According to DFT (LDA), rhombohedral COSe (space group R3m) (+4.5% biaxial strain in the (10-10) plane, other dimensions held) (remark: doubtful) has a hole mass (harmonic mean over directions) of 1.999 m_e.

At the MACE-MPA-0 (machine-learned potential) level, trigonal CoNi$_2$Si$_3$Ta$_3$ (space group P3m1) (remark: without LO-TO splitting) shows a highest zone-center phonon of 314 cm-1.

According to DFT-PBEsol, Cd2HgSSe2 (space group P-3m1) has a density of states within about 0.2 eV of the Fermi level of 0.380 states/eV per atom.

At the DFT-r2SCAN level, trigonal Hf$_3$N$_6$TaZr$_2$ (space group P3m1) shows a volume of 11.6 Å³/atom.

At the DFT-PBEsol level, Mn2IrCo2PdGa2 (space group P-4m2) shows a density of states within about 0.2 eV of the Fermi level of 0.365 states/eV per atom, a spin polarisation near the Fermi level of 61.04 % and a largest spin moment on one atom of 3.216 μB.

According to vdW-DF-cx, tetragonal CrLi$_2$O$_4$Rb (space group I$\bar{4}$2m) (spins alternating (001) planes) has a magnetic moment of 0.00 μB/atom.

At the DFT-HSE06 level, rhombohedral SSe$_2$Sn$_4$Te (space group R3m) shows an electron effective mass of 0.17 m_e.

According to HSE12s, TbPtC2 (space group Amm2) (+1% uniaxial strain along [100]) has a density of states within about 0.2 eV of the Fermi level of 0.211 states/eV per atom, a spin polarisation near the Fermi level of 21.89 % and a largest spin moment on one atom of 6.051 μB.

At the rev-vdW-DF2 level, orthorhombic AlAs$_3$B$_5$N$_3$ (space group Amm2) shows a volume of 13.3 Å³/atom.

At the AM05 level, orthorhombic Ge$_3$Ti (space group Cmcm) shows a density of states within about 0.2 eV of the Fermi level of 0.398 states/eV per atom.

According to DFT-HSE06, cubic AgLi$_2$Sc (space group Fm$\bar{3}$m) (on the lattice of ScAgZn2) has a density of states within about 0.2 eV of the Fermi level of 0.952 states/eV per atom.

At the DFT-HSE06 level, tetragonal Bi$_2$ILaO$_4$ (space group P4/mmm) shows a computed band gap of 2.03 eV.

According to DFT-PBEsol, orthorhombic Nb$_{15}$V (space group Cmmm) (+4.5% shear strain between [001] and [100]) (remark: doubtful) has an energy relative to the unstrained cell of 2.680 meV/atom.

According to DFT-r2SCAN, tetragonal strontium hafnium sulfide (SrHfS$_3$) (space group I4/mcm) has a formation energy of -2.06 eV/atom.

At the rVV10 level, C12H8N2S4 (space group P-1) shows a volume of 11.6 Å³/atom.

According to DFT-HSE06, triclinic Ag$_3$AuHg$_2$O$_8$ (space group P$\bar{1}$) (-1% uniaxial strain along [100]) has a computed smallest direct gap of 1.993 eV, an energy relative to the unstrained cell of 0.501 meV/atom and a uniaxial stress, positive in tension of -1.049 GPa.

At the HSE06+D3 level, orthorhombic BrI$_5$Ti$_2$ (space group Amm2) (+1% biaxial strain in the (001) plane) shows a computed smallest direct gap of 1.552 eV, an energy relative to the unstrained cell of 0.481 meV/atom and a mean in-plane stress, positive in tension of 0.337 GPa.

According to DFT-r2SCAN, SnGeSeTe (space group Pmmm) (at 4 GPa) has a longest distance from Sn to its first shell of neighbours of 2.943 Å and a change in volume of -6.306 %.

According to DFT-PBEsol, Ta3C4 (space group Immm) (remark: doubtful: the cell's symmetry or starting geometry may have kept it from a lower structure) has a formation energy of 0.27 eV/atom.

As measured, unstrained CrSi (P213) has a density of 5.43 g/cm³ (pycnometry). As measured, unstrained CrSi (cubic B20, P213) has a = 4.629 Å (X-ray diffraction). According to DFT-r2SCAN, cubic chromium monosilicide (CrSi) (space group P2$_1$3) (+1.5% biaxial strain in the (111) plane) has a lattice constant a of 4.588 Å, a density of 5.510 g/cm³, a mean distance to the nearest neighbour of 2.297 Å, a shortest distance from Cr to its first shell of neighbours of 2.275 Å, a longest distance from Cr to its first shell of neighbours of 2.866 Å and a strain normal to the (111) plane of -1.020 %.

At the DFT-HSE06 level, rhombohedral B$_6$Ru$_{12}$Y (space group R$\bar{3}$m) shows a lowest optical phonon at the zone centre (negative if imaginary) of 84.28 cm⁻¹.

At the DFT-PBEsol level, Sc4Sb3Se (space group Cmmm) (+1% biaxial strain in the (001) plane, other dimensions held) shows a density of states within about 0.2 eV of the Fermi level of 0.328 states/eV per atom, an energy relative to the unstrained cell of 2.397 meV/atom and a mean in-plane stress, positive in tension of 1.692 GPa.

At the PET-OMat-S (machine-learned potential) level, Co2PtPd (space group Pmmm) shows a bulk modulus of 149 GPa.

At the r2SCAN+rVV10 level, trigonal S$_4$Te$_4$VW$_3$ (space group P3m1) shows a density of 7.976 g/cm³, a mean distance to the nearest neighbour of 2.538 Å, a lattice constant a of 3.372 Å, a lattice constant c of 26.23 Å and a mean distance from the W site to its 6 nearest neighbours of 2.534 Å.